Computed values

| Compound | Symmetry | Functional | Remark | Result | measured |
|---|---|---|---|---|---|
| cubic ordered ZnSe₀.₂₅S₀.₇₅ | P4̄3m, No. 215 | HSE06 | - | atomic volume 21 A^3/atom | - |
| orthorhombic DyMoO₃ | Pnma, No. 62 | r2SCAN+U | 4f moments left out | magnetic moment 0.0 μB per atom | - |
| Cu4Mg2HfTiO8 | C2 | an independent-particle absorption spectrum (r2SCAN, shifted to HSE06's gap) | - | theoretical blueshift of the optical absorption onset from the electronic band gap 0.06 eV; double refraction for 589 nm light 0.159; n(589 nm) 2.38 | - |
| orthorhombic La₃SbO₃ | Pnma, No. 62 | r²SCAN | - | atomic volume 22 A^3/atom | La3SbO3 (C2/m): volume 22.02 Å³/atom (293 K, diffraction) |
| rhombohedral Mg₂HfTiO₆ | R3, No. 146 | r²SCAN | - | mass per unit volume 5.69 g/cm³; energy above the convex hull of competing phases 33 meV/atom; E_coh 6.47 eV per atom | - |
| tetragonal Sr₃NdGe₄O₁₂ | P4/mmm, No. 123 | r2SCAN+rVV10 | - | minimum plasma frequency over polarization directions 3.30 eV; Ep,mid/Ep,max of the three principal plasma energies 0.96; solar absorptance αs (flat surface) 58 %; visible light transmission (VLT) at 10 nm film thickness 98 %; plasmonic figure of merit −ε′/ε″ at 633 nm 0.00; R at 633 nm 0.00 % | - |
| hexagonal V₃CoBe₃B₂ | P6̄2m, No. 189 | r²SCAN | - | r2SCAN resistivity of a square wire of width 8 nm at 300 K 80.1 μΩ cm | - |
| hexagonal V₅MoN₆ | P6̄2m, No. 189 | r²SCAN | - | phonon-limited resistivity at 300 K along the most conductive direction (r2SCAN) 10.97 μΩ cm; r2SCAN electrical resistivity anisotropy ratio (max/min) 1.06; ρph(77 K) from Ziman's resistivity formula 0.32 μΩ cm; temperature coefficient of resistivity (TCR) due to electron-phonon scattering at 300 K, calculated with r2SCAN 0.508 % per K; Drude momentum relaxation time at T = 300 K calculated with r²SCAN 59.5 fs; r2SCAN plasma frequency 2.71 eV | - |